When wolframite-type manganese tungstate is calculated with r2SCAN+U+rVV10, the dω/dP of the highest-frequency Γ-point mode is 2.09 cm⁻¹ per GPa, the −∂ln ω/∂ln V of the highest-frequency phonon at Γ is 0.34, the pressure coefficient of the highest-frequency Raman mode is 2.09 cm⁻¹ per GPa, the minimum Grüneisen parameter of zone-center modes above 50 cm⁻¹ is -0.40, the bulk modulus under hydrostatic pressure is 144 GPa and the maximum phonon frequency ω_max at the Gamma point (no NAC) is 873 cm^-1. Experiment gives it a highest zone-centre phonon of 885 cm⁻¹ (Raman scattering).

We ran r2SCAN+U on orthorhombic CaMoO3 and found that its dω/dP of the highest-frequency Γ-point mode is 4.64 cm⁻¹ per GPa, its −∂ln ω/∂ln V of the highest-frequency phonon at Γ is 1.05, its pressure coefficient of the highest-frequency Raman mode is 4.64 cm⁻¹ per GPa, its minimum Grüneisen parameter of zone-center modes above 50 cm⁻¹ is 0.34, its bulk modulus under hydrostatic pressure is 177 GPa and its maximum phonon frequency ω_max at the Gamma point (no NAC) is 782 cm^-1.